First-principles data

Nb4ZnGaC2 (niobium zinc gallium carbide) (No. 187) was studied in r²SCAN, where its K0 equals 178 GPa.

SrCu2Sb2 (strontium copper antimonide) (No. 139) was studied in r²SCAN, where its calculated bandgap equals 0.00 eV. Experiment gives SrCu2Sb2 (P4/nmm) a band gap of 0 eV (a metal, no gap).

Within r²SCAN, L21 AgAuZn2(221) surface is found to have an E_vac − EF of 4.28 eV.

Within r2SCAN+rVV10, CuGaSnS4 (copper gallium tin sulfide) (No. 82) is found to have a total magnetic moment per atom of 0.00 μ_B/atom.

KNa2Sb (potassium sodium antimonide) (No. 225) was studied in r2SCAN+rVV10, where its K0 equals 22 GPa.

La2Mg7 intermetallic (No. 164) was studied in r2SCAN+rVV10, where its total magnetic moment per atom equals 0.00 μ_B/atom.

Within HSE06, Rb3Br2Cl (No. 139) is found to have a calculated bandgap of 5.64 eV.

Within r²SCAN, the (0001) surface of Sc2In4O9 (scandium indium oxide) (No. 165) is found to have a surface energy σ of 1.37 J/m².

Within r²SCAN, Ba24Sn7RuO40 (barium tin ruthenium oxide) (No. 5) is found to have a density of 5.88 g cm⁻³, an energy relative to competing phases of 96 meV/atom and a cohesive energy of 5.18 eV atom⁻¹.

Within the study of doping limits (r2SCAN, against HSE06's band edges), mazorite (Ba3(PO4)2) is found to have an n-type pinning energy below the CBM of 1.72 eV and a p-type pinning level E_pin − E_VBM of 0.81 eV.

K2PdF5 (Cmcm) was studied in r2SCAN+rVV10, where its maximum local magnetic moment equals 0.45 μ_B, its saturation magnetic polarisation Js equals 0.00 T and its magnetic energy difference ΔE = E_other − EFM (lowest-energy other order) equals -56 meV per magnetic atom.

Within PBEsol, a dilute V solute in Hf4C3N (R-3m) is found to have a ΔH_sol(V on Hf site) of -0.10 eV, a solution energy of V on the Hf site at saturation of 1.08 eV and a change in supercell volume on replacing one hafnium atom with vanadium of -6.5 Å3.

The (111) surface of Co16ZnSi15 (cobalt zinc silicide) (No. 225) was studied in r²SCAN, where its surface energy σ equals 1.63 J/m².

Eu2Y intermetallic (No. 194) was studied in r2SCAN+rVV10, where its volume per atom equals 37.2 Å³ per atom.

Zr2Zn2In intermetallic (No. 65) was studied in r²SCAN, where its K0 equals 110 GPa.

Zn7Be8OsS16 (zinc beryllium osmium sulfide) (No. 1) was studied in r²SCAN, where its formation energy from the elements equals -0.91 eV atom⁻¹.

Within r²SCAN, the (111) surface of Zr2Zn3Ga intermetallic (No. 69) is found to have an E_vac − EF of 4.08 eV.

PrMg4Pd2 (P42/mnm) was studied in r²SCAN, where its volume per atom equals 21.1 Å³ per atom.

Within r²SCAN, the (10-1) surface of Pd4GaGe3 (Pm) is found to have a surface energy σ of 1.30 J/m².

LaAg(CO3)2 (No. 15) was studied in HSE06, where its calculated bandgap equals 4.98 eV.

Mg3Se2S (No. 9) was studied in HSE06, where its calculated direct band gap equals 3.81 eV and its calculated band gap with SOC equals 3.71 eV.

Interstitial O in Co13Pt3 (P-6m2) was studied in r²SCAN, where its single-atom oxygen binding energy in the host equals 0.95 eV, its volume change on inserting one O atom equals 8.6 Å3 and its net cell magnetic moment change ΔM for one added O atom equals 0.67 μ_B.

Within r2SCAN+rVV10, harmonic, K2In2Te3 (potassium indium telluride) (No. 12) is found to have a lowest zone-centre optical mode frequency calculated with r2SCAN (negative if imaginary) of 43 cm^-1, a highest optical phonon frequency at the Gamma point calculated with r2SCAN without LO/TO splitting of 196 cm^-1, a lowest cell-doubling phonon frequency (r2SCAN, negative if imaginary) of 24 cm^-1, a wavenumber of the largest imaginary mode at the r²SCAN level (written as negative, 0 if absent) of 0 cm^-1, a phonon cutoff frequency from r2SCAN of 196 cm^-1 and a r2SCAN phonon frequency averaged over all modes of 99 cm^-1.

Within r²SCAN, AlV2O4 (Fd-3m) is found to have a maximum local magnetic moment of 1.77 μ_B, a saturation magnetic polarisation Js of 0.00 T, an unsigned degree of spin polarisation at EF of 0.00 % and a magnetic energy difference ΔE = E_other − EFM (lowest-energy other order) of -218 meV per magnetic atom.